compound & space group & system & observed & theory & remark & result \\
\hline
CdIn2Se2Te2 & C2 & - & - & r²SCAN & doubtful & static ε$_{r}$ 10.9 \\
rhombohedral Cd$_{5}$S$_{3}$SeTe & R3m & - & - & PBEsol & - & atomic volume 27.1 Å^3/atom \\
3R-tungsten disulfide & R3m & shear strain of +4.5% between the [1$\bar{1}$00] and [11$\bar{2}$0] directions & unstrained WS2 (3R, R3m): smallest direct gap = 2.06 eV (77 K, A exciton transition energy, exciton binding not added) & r²SCAN+D3(BJ) & - & calculated smallest direct gap 1.954 eV \\
trigonal Ga$_{4}$NP$_{2}$Sb & P3m1 & - & - & HSE06 & - & calculated E$_{g}$ 0.00 eV \\
rhombohedral Cu$_{3}$NbS$_{3}$Se & R3m & - & - & PET-MAD-S 1.6 (machine-learned potential) & without LO-TO splitting & highest phonon wavenumber at q = 0 (without LO–TO splitting) 424 cm-1 \\
orthorhombic CdPbGeO$_{4}$ & Pmc2$_{1}$ & in the CdSnGeO$_{4}$ lattice & - & PBEsol+U & - & calculated E$_{g}$ 0.00 eV \\
monoclinic Mg$_{2}$CdHgTe$_{4}$ & Pm & - & - & HSE06 & without LO-TO splitting & highest phonon wavenumber at q = 0 (without LO–TO splitting) 265 cm-1 \\
rhombohedral MgLu$_{2}$SiO$_{6}$ & R$\bar{3}$ & - & - & r²SCAN+D3(BJ) & - & heat of formation -3.44 eV atom⁻¹ \\
zinc aluminate spinel & - & -2% (110) biaxial strain & unstrained ZnAl2O4 (Fd-3m): volume = 9.44 Å³/atom (diffraction) & PET-MAD-S 1.6 (machine-learned potential) & - & atomic volume 9.2 Å^3/atom \\
Ca1 O6 Pb1 Sr1 Zr1 & R3 & +1.6% uniaxial strain along [1-100], other dimensions held & - & HSE06 & - & calculated E$_{g}$ 3.77 eV \\
NbSi2C3 & I-4m2 & - & - & PBEsol & - & density of electronic states g(E) within roughly 0.2 eV on either side of the Fermi level 0.440 states/eV per atom; Voigt–Reuss–Hill shear modulus 77.84 GPa; polycrystalline Young's modulus (Hill) 207.4 GPa; c$_{11}$ 384.8 GPa; c$_{12}$ 72.07 GPa; c$_{13}$ 157.3 GPa \\
orthorhombic Ca$_{2}$AgAuCu$_{2}$Si$_{4}$ & C222 & - & - & mBEEF & - & atomic volume 17.5 Å^3/atom \\